DFT results

r²SCAN+rVV10 run on C15 Laves phase Ir2Ce finished: spin moment of cerium = 0.28 μ_B
revPBE run on orthorhombic NiCeC2 (Amm2, no. 38) finished: spin moment of cerium = 0.48 μ_B [lab value: ordered moment 0.25 μB (orthorhombic NiCeC2 type, for Ce, neutron diffraction)]
B3LYP run on orthorhombic PtCe (Cmcm, no. 63) finished: spin moment of cerium = 1.03 μ_B
vdW-DF3-opt2 run on CePO4 (P21/c) finished: spin moment of cerium = 0.94 μ_B
r2SCAN meta-GGA run on cubic cerium(III) nitride (Fm-3m, no. 225) finished: spin moment of cerium = 0.62 μ_B
revPBE run on filled skutterudite CeFe4P12 (Im-3) finished: spin moment of cerium = 0.00 μ_B
PBE+D3 run on monoclinic WCeO4Cl (Pc, no. 7) finished: spin moment of cerium = 0.83 μ_B
revTPSS run on skutterudite Os4CeP12 finished: spin moment of cerium = 0.00 μ_B
vdW-DF3-opt2 run on Ce3Al (P63/mmc) finished: spin moment of cerium = 0.47 μ_B
optB88-vdW run on orthorhombic RhCeAs (Pnma, no. 62) finished: spin moment of cerium = 0.00 μ_B
LAK run on cubic Sn3Ce (Pm-3m, no. 221) finished: spin moment of cerium = 1.10 μ_B
r²SCAN+D3 run on CeB4 (P4/mbm) finished: spin moment of cerium = 0.12 μ_B
RPBE run on tetragonal Cu2CeSi2 (I4/mmm, no. 139) finished: spin moment of cerium = 0.45 μ_B [lab value: ordered moment 0.1 μB (ThCr2Si2 type, for Ce, incommensurate spin-density-wave order, neutron diffraction)]
rVV10 run on cubic In3Ce (Pm-3m, no. 221) finished: spin moment of cerium = 0.82 μ_B [lab value: ordered moment 0.65 μB (AuCu3 type, for Ce)]
RPBE run on tetragonal cerium dicarbide finished: spin moment of cerium = 0.00 μ_B [lab value: ordered moment 1.74 μB (tetragonal, for Ce, 4.2 K)]
optB86b-vdW run on tetragonal In5CoCe (P4/mmm, no. 123) finished: spin moment of cerium = 0.74 μ_B, spin moment of cobalt = 0.01 μ_B
DFT-LDA run on CeNi2Al3 (P6/mmm) finished: spin moment of cerium = 0.00 μ_B
DFT (PBEsol) run on CeSi (Pnma) finished: spin moment of cerium = 0.44 μ_B
DFT (PBEsol) run on rhombohedral Ce15B8N25 (R-3c, no. 167) finished: spin moment of cerium = 0.00 μ_B
revPBE run on filled skutterudite Ru4CeSb12 finished: spin moment of cerium = 0.74 μ_B
r²SCANh run on CeRhIn5 (P4/mmm) finished: spin moment of cerium = 1.01 μ_B [lab value: ordered moment 0.8 μB (for Ce, incommensurate helix, moments in a-b plane)]
HSE06+D3 run on CeCo3B2 (P6/mmm) finished: spin moment of cerium = 0.91 μ_B, spin moment of cobalt = 1.24 μ_B
DFT (PBEsol) run on cubic Pt2Ce (Fd-3m, no. 227) finished: spin moment of cerium = 0.58 μ_B
B3LYP run on cubic Bi4Pd3Ce3 (I-43d, no. 220) finished: spin moment of cerium = 1.03 μ_B
HSE06 hybrid DFT run on cubic cerium hexaboride (Pm-3m, no. 221) finished: spin moment of cerium = 0.99 μ_B [lab value: ordered moment 0.7 μB (CaB6 type, for Ce, 1.3 K)]
BLYP run on triclinic Ce6Si4S17 (P-1, no. 2) finished: spin moment of cerium = 1.02 μ_B
r²SCAN+rVV10 run on rock salt cerium monosulfide finished: spin moment of cerium = 1.01 μ_B [lab value: ordered moment 0.57 μB (for Ce)]
SCAN run on monoclinic CeTl2P2S7 (P21/c, no. 14) finished: spin moment of cerium = 0.98 μ_B